Pb₂SO₅ (C2/m), under biaxial strain of -1% in the (001) plane
functional: PET-OMAD-S (machine-learned potential)
volume: 15.4 Å³ per atom
lab value: unstrained Pb2SO5 (C2/m): volume 15.61 Å³/atom (diffraction)

HgZnS₂ (P6₃mc), pressure: 3 GPa
functional: DFT (PBE)
volume: 22.3 Å³ per atom

Ta₂NbN₃ (P3̄m1)
functional: PET-OMat-S (machine-learned potential)
volume: 11.0 Å³ per atom

Ti₂GaSeS₂ (C2)
functional: DFT (PBE)
volume: 17.5 Å³ per atom

CoNi₃Si₄ (R3)
functional: DFT (r2SCAN)
volume: 10.9 Å³ per atom

Mn₃Ga (Pm3̄n), -0.5% strain applied along the [111] axis
functional: PET-OMat-S (machine-learned potential)
volume: 11.6 Å³ per atom

Hf₃Ge₂ (P4/mbm), under biaxial strain of -2% in the (110) plane
functional: CHGNet 0.3.0 (machine-learned potential)
volume: 18.7 Å³ per atom

ZrTiNbN₃ (Imm2)
functional: MACE-MPA-0 (machine-learned potential)
volume: 11.0 Å³ per atom

fcc cobalt metal
functional: DFT-LDA
volume: 10.1 Å³ per atom
lab value: volume 11.17 Å³/atom (diffraction)

GaAl₂N₃ (Cmc2₁), under biaxial strain of -1.6% in the (001) plane
functional: MACE-MPA-0 (machine-learned potential)
volume: 10.7 Å³ per atom

TaSiC₂ (P6₃mc)
functional: DFT (PBE)
volume: 12.4 Å³ per atom

Cd₂SSe (P4̄m2)
functional: DFT (PBE)
volume: 27.9 Å³ per atom

ZrP2S6 (Fdd2)
functional: PET-MAD-S 1.6 (machine-learned potential)
volume: 28.0 Å³ per atom

monoclinic indium digermanate, pressure: 2.5 GPa
functional: SevenNet-l3i5 (machine-learned potential)
volume: 13.2 Å³ per atom
lab value: In2Ge2O7 (C2/m) at ambient pressure: volume 12.73 Å³/atom (300 K, diffraction)

GaVS₄ (Cmcm), under biaxial strain of -0.8% in the (001) plane
functional: PET-OMAD-S (machine-learned potential)
volume: 20.2 Å³ per atom

HfTe2 (P-3m1)
functional: PBE+D3(BJ)
volume: 28.6 Å³ per atom

AlB3N4 (Pmm2), at 1 GPa
functional: rev-vdW-DF2
volume: 9.7 Å³ per atom

Zn₄Ta₂O₉ (P3̄c1), under biaxial strain of +3% in the (101̄0) plane
functional: SevenNet-l3i5+D3(BJ) (machine-learned potential)
volume: 11.5 Å³ per atom

Ga₂AlP₃ (Cmc2₁)
functional: PET-OMat-S (machine-learned potential)
volume: 20.9 Å³ per atom

TaW₂ (Fmmm)
functional: EAM (force field)
volume: 16.4 Å³ per atom

open-framework elemental silicon (Si24) (Cmcm), pressure: 6 GPa
functional: DFT (PBE)
volume: 20.6 Å³ per atom
lab value: Si (Fd-3m) at ambient pressure: volume 20.02 Å³/atom (300 K, diffraction)

alpha-germanium monotelluride (R3m), under biaxial strain of -1.6% in the (101̄0) plane
functional: PET-OMAD-S (machine-learned potential)
volume: 26.0 Å³ per atom
lab value: unstrained GeTe (Fm-3m): volume 27.16 Å³/atom (diffraction)

RuNiAl₂ (P4/mmm)
functional: DFT (PBE)
volume: 12.9 Å³ per atom

HfZrS₄ (Pmmn)
functional: DFT (PBE)
volume: 20.6 Å³ per atom